Simulation summary

[HSE06] tetragonal Ag2RbAsS4 [I-42m, #121]: calculated least direct gap = 2.49 eV, calculated band gap with spin-orbit coupling = 1.88 eV, density = 4.19 g/cm³, energy above competing phases = -7 meV/atom
[HSE06] triclinic Al2Te4O11 [P1, #1]: calculated least direct gap = 5.10 eV, calculated band gap with spin-orbit coupling = 4.91 eV, density = 3.89 g/cm³, energy above competing phases = 25 meV/atom
[r²SCAN] Zn3Ti2O7 [Cmc21]: calculated least direct gap = 3.05 eV
[HSE06] monoclinic CdCu2GeTe3Se [Cm, #8]: calculated least direct gap = 0.67 eV, calculated band gap with spin-orbit coupling = 0.49 eV
[HSE06] monoclinic MoNb15O40F [C2, #5]: calculated least direct gap = 3.45 eV
[HSE06] olivine-type lithium magnesium orthophosphate: calculated least direct gap = 7.67 eV
[HSE06] ilmenite-type zinc metagermanate: calculated least direct gap = 4.61 eV
[HSE06] monoclinic Gd4CaO7 [C2/m, #12]: calculated least direct gap = 5.04 eV
[HSE06] orthorhombic Cu2GeS3 (copper germanium sulphide) [Cmc2_1, #36]: calculated least direct gap = 1.65 eV, calculated band gap with spin-orbit coupling = 1.64 eV, density = 4.39 g/cm³, energy above competing phases = 5 meV/atom; vs lab value: Cu2GeS3 (Cc): band gap = 1.59 eV (exciton photoluminescence), band gap = 1.65 eV (powder, 295 K, quantum-efficiency edge); Cu2GeS3 (cubic, F-43m): density = 4.45 g/cm³ (experimental, not X-ray)
[r²SCAN] orthorhombic InCdSbTe [Pmn2_1, #31]: calculated least direct gap = 0.52 eV
[r²SCAN] Rb2CdSnO4 [I-4]: calculated least direct gap = 2.18 eV
[HSE06] monoclinic MgAg2SiTeSe3 [Cm, #8]: calculated least direct gap = 1.58 eV